Calculated properties

Calculations on As1 Nb2 P1 (Cm) with PET-MAD-S 1.6 (machine-learned potential) yield a volume of 16.8 Å³/atom.
With r2SCAN, we obtain for PtGa4 (Fmmm) a volume of 18.3 Å³/atom.
Calculations on Nb3 Re1 S4 Se4 (P3m1) (under biaxial strain of +1% in the (0001) plane) with GFN1-xTB (tight binding) (remark: doubtful: it relaxed to a cell whose proportions differ from the given one's by over 8%) yield a volume of 17.3 Å³/atom.
With r2SCAN+D3(BJ), we obtain for tin (Pm3̄m) a volume of 28.0 Å³/atom. Measurements on Sn (I41/amd) find a volume of 27.06 Å³/atom (298 K, diffraction).
Calculations on TiAl3-type TaGa₃ (at p = 6 GPa) with PET-OMat-S (machine-learned potential) yield a volume of 15.4 Å³/atom. Experiment gives TaGa3 (I4/mmm) at ambient pressure a volume of 16.05 Å³/atom (diffraction).
With WC, we obtain for Ag3 Sn1 (P6̄m2) a volume of 18.6 Å³/atom. As measured, Ag3 Sn1 (Pmmn) has a volume of 18.49 Å³/atom (diffraction).
Calculations on S3 Se1 V1 W1 (P3m1) with PBE+D3(BJ) yield a volume of 17.6 Å³/atom.
With PBE, we obtain for In1 N3 Y2 (Immm) a volume of 14.2 Å³/atom.
With LDA, we obtain for Ba1 O6 Sr1 Zr2 (Fm3̄m) (under biaxial strain of -2.4% in the (001) plane) a volume of 13.5 Å³/atom.
Calculations on C6 Pb1 Si5 (P3m1) (under biaxial strain of -1.6% in the (101̄0) plane) with GFN1-xTB (tight binding) yield a volume of 11.9 Å³/atom.
With PET-OMAD-S+D3(BJ) (machine-learned potential), we obtain for Al2 S1 Se1 (R3m) a volume of 21.8 Å³/atom.
Calculations on TiGa3 (Pm-3m) with PBEsol yield a volume of 15.2 Å³/atom. Experimentally, TiGa3 (I4/mmm) has a volume of 15.75 Å³/atom (diffraction).
With SevenNet-0 (machine-learned potential), we obtain for Cd2 N4 W1 Zn1 (Pc) (under biaxial strain of +0.75% in the (001) plane) a volume of 14.9 Å³/atom.
With PBE, we obtain for Lu2 O6 Sc1 Ti1 (I4/m) a volume of 11.9 Å³/atom.
Calculations on AgCu11Al4 (P-4m2) (+1.5% biaxial strain in the (001) plane) with EAM (force field) (remark: doubtful: it relaxed to a cell whose proportions differ from the given one's by over 8%) yield a volume of 13.7 Å³/atom.
Calculations on copper metasilicate (Pmn2₁) (at p = 0.5 GPa) with LDA yield a volume of 11.3 Å³/atom. In experiments on CuSiO3 (R-3) at ambient pressure, the volume is 15.50 Å³/atom (diffraction).